Calculations on Ti<sub>2</sub>Ga in I4/mmm with RPA@r2SCAN yield a formation enthalpy of -0.39 eV per atom. Measurements on Ti2Ga (P63/mmc) find a formation enthalpy of -117 kJ/mol (give or take 0.015, by high-temperature direct synthesis calorimetry).